r2SCAN predicts that the (11-20) surface of Sc3AlN4 (R-3m) (4.6 Å film) has an EA of 3.2 eV. LDA gives the (0001) surface of GaInO3 (R-3, No. 148) (9.3 Å film) an E_surf of 1.4 J m-2. HSE06@PBE predicts that the (111) surface of Si (15.7 Å film, hydrogen-capped) has a valence band maximum below the vacuum level of 5.1 eV. PBE predicts that AlB2N3 (Cm, No. 8) has a V/N of 9 Å^3/atom. PBEsol predicts that the (110) surface of beta-HgS (F-43m) (8.3 Å film) has a calculated direct band gap of 0.730 eV. When HgS (F-43m) is measured, the optical gap is 0.54 eV (film, absorption edge from transmission and reflection). r2SCAN+rVV10 predicts that the (010) surface of MnP-type AsCo (5.2 Å film) (remark: doubtful: it includes the strain energy of another functional's geometry) has an E_surf of 1.6 J m-2. LAK gives the (110) surface of AlO4Ta (C2/m, No. 12) (3.6 Å film) a calculated direct band gap of 4.727 eV. rVV10 gives a nanosheet of Bi2Sb2SeTe5 (Pm, No. 6) (1 layer) (remark: doubtful) an EA of 4.6 eV. PBE gives CGe2Si6Sn3 (Cm, No. 8) a V/N of 21 Å^3/atom. HSE06 predicts that the neutral v_{N} defect (next to 3 Si) in N8Si3Zr3 (R3, No. 146) (28-atom cell) has a calculated maximum bandgap in the neighbourhood of the Fermi energy of 1.617 eV, a calculated energy gap between occupied and unoccupied states of 0.000 eV, a total spin moment m_s of the cell of 1 Bohr magnetons and a largest atomic spin magnetic moment of 0.080 Bohr magnetons. r2SCAN predicts that the (001) surface of rocksalt NZr (9.1 Å film) has a mean nearest-neighbor separation of 2.207 angstrom, a geometric slab thickness excluding atomic radii of 6.934 angstrom and a shortest interatomic distance d_min of 2.116 angstrom. PBEsol gives the neutral Sc_{Y} defect in InN3ScY (P3m1, No. 156) (24-atom cell) an average outward displacement of the defect's nearest neighbors of -0.063 angstrom and a largest displacement magnitude among host-lattice atoms of 0.066 angstrom. LDA gives the Bi_{Te} defect (site 3 of 6) in ordered MoSe0.5Te1.5 (Pm, No. 6) (16.7% Bi) a D(E) averaged from about 0.4 eV below to about 0.4 eV above E_F of 0.425 states/eV per atom. PET-MAD-S 1.6 (machine-learned potential) predicts that AgCa (Cmcm, No. 63) has a V/N of 27 Å^3/atom. As measured, it has a volume of 27.22 Å³/atom (diffraction). PBE gives the (010) surface of C4Hf2TiW (C2/m, No. 12) (6.4 Å film) an E_surf of 3.1 J m-2. PBE predicts that the neutral Ga_{Be} defect in Be2GaTi3 (P-3m1, No. 164) (36-atom cell) has a D(E) averaged from about 0.4 eV below to about 0.4 eV above E_F of 0.733 states/eV per atom. PBEsol gives a (10-10)-oriented slab of Ru (about 9 Å thick) a WF of 4.9 eV. PET-MAD-S 1.6+D3(BJ) (machine-learned potential) predicts that In4SSeTe2 (Cm, No. 8) has a K_0 of 28 GPa. PBE predicts that ordered Ta0.5Nb0.5W (P2/m, No. 10) has a formation energy per atom of -0.1 eV atom⁻¹. LAK gives the Pb_{Li} defect (site 1 of 2) in Li2NbO6Ta (R3, No. 146) (1 in 8) (remark: doubtful) a total spin moment m_s of the cell of 0.207 Bohr magnetons and a largest atomic spin magnetic moment of 0.051 Bohr magnetons. PBE gives the neutral Mg_{i} defect in ordered Mg0.5Zn0.5O (P3m1, No. 156) (under +2% of biaxial strain in the (0001) plane, 36-atom cell, from the pure elements) (remark: doubtful: it includes the strain energy of another functional's geometry) a defect formation enthalpy ΔH_f of 3.2 eV. PBE+D3(BJ) predicts that S8SnZr3 (P-3m1, No. 164) has a formation energy per atom of -1.3 eV atom⁻¹. HSE06 gives the (11-20) surface of AsBrZn2 (R3m, No. 160) (6.1 Å film) an EA of 3.5 eV. PBE predicts that the neutral Cu_{i} defect in CuGeLa3Se7 (P6_3, No. 173) (24-atom cell) has a largest displacement magnitude among host-lattice atoms of 0.333 angstrom. EAM (force field) gives CoCuAl (P3m1) (remark: doubtful: it relaxed to a cell whose proportions differ from the given one's by over 8%) a frequency of the lowest Γ-point optical mode (negative values denote imaginary frequencies) of 88.87 1/cm. MACE-MPA-0 (machine-learned potential) predicts that the neutral v_{N} defect in CN2Ta6 (P-31m, No. 162) (27-atom cell, from the pure elements) has a defect formation enthalpy ΔH_f of 3.2 eV. LDA gives the (001) surface of C2Pa (I4/mmm, No. 139) (9.1 Å film) a WF of 4.7 eV. rVV10 gives PaCl5 (C2/c) a unit-cell parameter a of 7.782 angstrom, a length of lattice vector b of 11.27 angstrom, a lattice constant c of 8.488 angstrom and a β (conventional cell) of 107.1 deg. When PaCl5 (C2/c) is measured, a = 7.97, b = 11.35, c = 8.36 Å (X-ray diffraction, on the paper's own axes). PET-OMAD-S+D3(BJ) (machine-learned potential) predicts that the (110) surface of K2BrI (P4/mmm) (8.9 Å film) has an E_surf of 0.3 J m-2. r2SCAN gives the (100) surface of RhNiAs (P4/nmm) (8.9 Å film) a WF of 4.9 eV. PBE+D3 predicts that CGe3 (P6_3mc, No. 186) (remark: doubtful) has a D(E) averaged from about 0.4 eV below to about 0.4 eV above E_F of 0.174 states/eV per atom. PBEsol gives the neutral v_{N} defect (site 1 of 6) in HfN3Zr2 (Cm, No. 8) (36-atom cell) a D(E) averaged from about 0.4 eV below to about 0.4 eV above E_F of 0.284 states/eV per atom.